Q: What does PET-OMAD-S (machine-learned potential) give for Sn2GeSi5 [Cmm2, orthorhombic]?
A: The softest optical mode frequency at q = 0 (negative if unstable) is 54.39 cm-1, the isotropic average of the lattice thermal conductivity tensor at 300 K is 24.04 W/m·K and the isotopically pure lattice thermal conductivity κ_pure at 300 K, averaged over x, y and z is 26.44 W/m·K.

Task: estimate the DFT-r2SCAN result for SiGe4C [P3m1, trigonal] (under an applied pressure of 6 GPa).
Answer: lattice parameter along the a axis 3.671 Å, unit-cell parameter c 9.084 Å, density 5.178 g cm⁻³, avg. NN distance r_NN 2.171 Å, shortest Si–neighbor distance in the first coordination shell 2.289 Å and maximum distance from Si to its first-shell neighbors 2.359 Å

Task: estimate the DFT-r2SCAN result for CaSbN [P2_1/m, monoclinic].
Answer: cell volume per atom 20.7 A^3/atom

Task: estimate the r2SCAN+rVV10 result for NaBaHgSb [F-43m, cubic] (using the NaCaHgSb cell parameters).
Answer: theoretical minimum vertical band gap 0.957 eV

Q: What does DFT-r2SCAN give for FeCuN [P4/nmm, tetragonal] (under an applied pressure of 12 GPa)?
A: The cell volume per atom is 9.7 A^3/atom.

Q: What does DFT-PBEsol give for 15R-ZnS [R3m] (+2.4% uniaxial strain along [11-20])?
A: The softest optical mode frequency at q = 0 (negative if unstable) is 47.47 cm-1, the mean high-frequency relative permittivity is 6.046 and the long-wavelength refractive index n_∞ averaged over polarisation directions is 2.459.
Experimentally, unstrained ZnS (zincblende, F-43m) has an electronic permittivity of 5.07 and a refractive index of 2.4 (300 K).

Task: estimate the DFT-HSE06 result for lanthanum orthotantalate [P4/nbm, tetragonal].
Answer: density 7.665 g cm⁻³, avg. NN distance r_NN 1.979 Å, lattice parameter along the a axis 5.650 Å, unit-cell parameter c 5.210 Å and avg. NN distance at the La site (6 neighbors) 2.502 Å

Q: What does DFT-r2SCAN give for Sr4Zn [Pm-3m]?
A: The bulk resistivity at room temperature is 59.4 micro-ohm cm.

Task: estimate the DFT-r2SCAN result for Cs2NaAlBr3F3 [Fmm2, orthorhombic].
Answer: mean nearest-neighbor distance d_NN(Br) 2.663 Å

Q: What does SevenNet-0 (machine-learned potential) give for InAlB2N4 [Pm]?
A: The cell volume per atom is 9.2 A^3/atom.

Q: What does DFT-r2SCAN give for rubidium hexachlorozirconate [R-3, rhombohedral]?
A: The cell volume per atom is 29.6 A^3/atom.
Measurements on Rb2ZrCl6 (Fm-3m) find a volume of 29.29 Å³/atom (diffraction).

Q: What does rSCAN give for Ta2WTi [Fm-3m, cubic]?
A: The cell volume per atom is 17.0 A^3/atom.

Q: What does DFT-HSE06 give for Bi5SbWO12 [P1, triclinic]?
A: The theoretical bandgap energy is 3.25 eV.

Task: estimate the DFT (LDA) result for scandium sesquiselenide [P2_1/m, monoclinic] (remark: doubtful: it includes the strain energy of another functional's geometry).
Answer: enthalpy of formation -1.69 eV/atom

Task: estimate the SCAN result for tantalum tetraboride [P6_3/mmc, hexagonal] (remark: doubtful: it includes the strain energy of another functional's geometry).
Answer: enthalpy of formation -0.21 eV/atom

Task: estimate the DFT-PBEsol result for BaPdZn3 [I4mm, tetragonal].
Answer: softest optical mode frequency at q = 0 (negative if unstable) 59.64 cm-1